Calculated properties

NaH6TeO6F in R3, neutral V_{H} center (site 1 of 2), simulation box of 30 atoms
functional: DFT-PBE
remark: doubtful
maximum atom-resolved spin moment: 0.422 μB

Al3InGa2N6 in P1, Mn substituting for Al (site 2 of 3), 1 in 9
functional: DFT-PBE
remark: doubtful
maximum atom-resolved spin moment: 2.999 μB

VCrBr5Cl, freestanding sheet
functional: MS2
maximum atom-resolved spin moment: 2.724 μB

NiFe(11-20) slab in P-6m2, 8.6 Å thick film
functional: DFT (r2SCAN)
maximum atom-resolved spin moment: 3.129 μB

NaLaO2, thin (110)-oriented layer, thickness ~8 Å, Sm replacing the outermost La atoms
functional: DFT (r2SCAN)
maximum atom-resolved spin moment: 4.906 μB

MnSbS3 in R-3
functional: HSE03
maximum atom-resolved spin moment: 3.553 μB

KCuBi2O6 in R32
functional: DFT-PBEsol
maximum atom-resolved spin moment: 0.000 μB

CuSiO3 in Cm
functional: hybrid DFT (HSE06)
maximum atom-resolved spin moment: 0.675 μB

LiH2N in C2, neutral V_{H} center (site 2 of 2), simulation box of 32 atoms
functional: DFT-PBEsol
remark: doubtful: two programs disagree under PBEsol
maximum atom-resolved spin moment: 0.544 μB

Cs2MoTlF6 in Fm-3m, (110) surface, 6.8 Å film
functional: DFT (LDA)
maximum atom-resolved spin moment: 2.460 μB

tolbachite (CuCl2) in C2/m, freestanding sheet, 3-layer
functional: PBE0
maximum atom-resolved spin moment: 0.656 μB

SbTiO3(11-20) slab in R3m, 5.6 Å thick film
functional: DFT (r2SCAN)
maximum atom-resolved spin moment: 0.345 μB

VMoS2Te2 in P-6m2
functional: PBE+D3(BJ)
maximum atom-resolved spin moment: 0.456 μB

CrTaO4(100) slab in Pmn2_1, 6.1 Å thick film
functional: WC
maximum atom-resolved spin moment: 2.924 μB

Ho3ScN4 in Pm-3m
functional: DFT (r2SCAN)
remark: not the ground state
maximum atom-resolved spin moment: 3.935 μB

CrSiTe3 in R-3
functional: rev-vdW-DF2
maximum atom-resolved spin moment: 3.023 μB
measured: ordered moment = 2.8 μB (rhombohedral van der Waals layered, single crystal, for Cr, 2 K, isothermal magnetization)

RbAgO in I4/mmm, Pb_{Ag} center, sublattice concentration 1/12
functional: DFT (r2SCAN)
maximum atom-resolved spin moment: 0.195 μB

ε-FeSi in P213, (001) surface, 8.8 Å film
functional: hybrid DFT (HSE06)
maximum atom-resolved spin moment: 2.764 μB

cubic perovskite KNiF3 in Pm-3m
functional: DFT (r2SCAN)
remark: not the ground state
maximum atom-resolved spin moment: 1.806 μB
measured: ordered moment = 1.9 μB (perovskite, for Ni, neutron diffraction)

H4MnO2BrCl in Cm
functional: DFT (LDA)
remark: not the ground state
maximum atom-resolved spin moment: 4.793 μB

HfVO4(001) slab in P2_1/c, 15.3 Å thick film
functional: DFT (r2SCAN)
maximum atom-resolved spin moment: 1.133 μB

SnTiS4 in P-3m1, V substituting for Ti, 1 in 4
functional: r²SCAN+rVV10
maximum atom-resolved spin moment: 1.168 μB

LaP3O9 in C222_1, N_{O} center (site 4 of 5), sublattice concentration 1/18
functional: PBEsol+D3
remark: doubtful: differences from other cells or methods may come from unequal k-meshes, smearings or other settings
maximum atom-resolved spin moment: 0.805 μB

LaEuVPO8 in I-4m2
functional: hybrid DFT (HSE06)
maximum atom-resolved spin moment: 5.936 μB